First-principles data

compound	symmetry	case	functional	result	observed
Pd20Mn3P6	Fm-3m	-	r²SCAN	mean atomic volume 14.9 Å³/atom	-
Rb3SbO3	P2_13	-	r2SCAN+rVV10	mean atomic volume 23.1 Å³/atom	-
ordered Mg0.2Zn0.8O	P3m1	-	r²SCAN	static ε_r 8.3	-
PbSiTe2(1 1 1)	Pm	-	r2SCAN+rVV10	surface energy 0.32 J/m²	-
ScZn2SbO6	R3	temperature: 300	HSE	phonon thermal conductivity in the direction of highest conductivity at room temperature from HSE06 Boltzmann transport calculations 4.76 W/(m K); orientation-averaged phonon thermal conductivity at room temperature excluding phonon-isotope scattering (BTE with the HSE06 hybrid functional) 4.72 W/(m K); fraction of the scattering of heat-carrying phonons arising from four-phonon (4ph) processes in an HSE06 Boltzmann transport calculation at room temperature 14.3 %; thermal-conductivity-weighted median phonon mean free path at room temperature from HSE06 BTE calculations 44.1 nm; 300 K lattice thermal conductivity (LTC) along a from the Peierls–Boltzmann equation using HSE06 4.76 W/(m K); lattice thermal conductivity κ_b at room temperature from HSE06 BTE calculations 4.76 W/(m K)	-
Ag2Mo3Te3O16	C2	(100) surface	r²SCAN	surface energy 0.22 J/m²	-
Ga2MnO4	Imma	-	r²SCAN	shear modulus μ 79 GPa; Young's modulus 209 GPa	-
ordered ZnTe0.25Se0.75	R3m	temperature: 300	HSE	c-axis lattice thermal conductivity at room temperature from the Boltzmann transport equation with HSE06 9.37 W/(m K)	-
Cu3HfTe4	Pmc21	-	rev-vdW-DF2	density 7.45 g/cm³; N(E_F) 0.302 per eV per atom	-
Tl2Cu2SnS4	Ibam	-	r2SCAN+rVV10	density 6.46 g/cm³; signed distance to the hull of all other phases (positive above) 31 meV per atom; atomisation energy per atom 3.61 eV per atom	-
HT-PtTiGe	-	-	r²SCAN	calculated E_g 0.00 eV	-
Hf2Zr2C3	C2/c	(110) surface	r²SCAN	surface energy 2.56 J/m²	-
olivine-type Ca2SiSe4	-	-	r²SCAN	BTE-calculated LTC along the a axis at room temperature using r2SCAN 1.65 W/(m K); lattice thermal cond. κ_latt ∥ b (T = 300 K, r2SCAN, Boltzmann eq.) 2.31 W/(m K); c-axis κ_lat at room temperature from first-principles Boltzmann transport (r²SCAN) 3.10 W/(m K); Λ at κ_cum/κ_L = 0.5 (r2SCAN phonon BTE, 300 K) 40.0 nm; direction-averaged phonon thermal conductivity of the isotopically pure crystal at room temperature from the Boltzmann transport equation with r2SCAN 2.41 W/(m K); proportion of heat-carrying phonon scattering due to four-phonon interactions in an r2SCAN BTE calculation at room temperature 8.0 %	-
VCr8	I4/mmm	-	r²SCAN	shear modulus μ 104 GPa; Young's modulus 242 GPa	-
defect chalcopyrite Ga2CoS4	-	-	HSE06 with independent particles	Abbe number from the HSE06 band structure 15.3; electronic contribution to the relative permittivity from HSE06 bands at the independent-particle level 5.36; linear absorption coefficient at a wavelength of 193 nm from HSE06 hybrid-functional bands 75.88 per μm	-
K2SnS3	P-1	-	HSE	calculated minimum direct energy gap 3.37 eV	-
Zn2Ag10Ca(1 1 0)	Fmmm	-	r²SCAN	surface energy 0.96 J/m²	-
BiIn3Te2	P3m1	-	r2SCAN+rVV10	shear modulus μ 13 GPa; Young's modulus 34 GPa	-
GaFeTa4	P4/mcc	-	r²SCAN	B_0 201 GPa	-
Rh12U2Si7	P-3	-	Meep, on r2SCAN	extinction ratio of the wire grid at 365 nm 26.4 dB; wire-grid polarizer transmittance at 365 nm 65 %	-
Ru2V2Ge	R-3m	-	a learned potential, quasi-harmonic to first order, on a structure that the potential relaxed and DFT didn't	MLIP-predicted CLTE at room temperature, averaged over the three axes 7.7 ppm/K; average linear CTE (300–1000 K, MLIP) 8.2 ppm/K; Grüneisen γ (300 K, ML potential) 1.90; α_V K_T (300 K, ML potential) 5.41 MPa/K; α_a(300 K) from a machine-learned interatomic potential 7.7 ppm/K; linear thermal expansivity parallel to b at room temperature (machine-learned force field) 7.7 ppm/K	-
β-Ga2Se3	Cc	-	r2SCAN+rVV10	shear modulus μ 25 GPa; Young's modulus 61 GPa	Ga2Se3 (F-43m): Young's modulus = 60.5 GPa (Berkovich nanoindentation)
GaCu4Tb	Cmmm	-	Meep, on r2SCAN	extinction ratio of the wire grid at 248 nm 25.5 dB; wire-grid polarizer transmittance at 248 nm 46 %	-
β-LiVO5P	-	-	r2SCAN+U	mean atomic volume 10.5 Å³/atom	-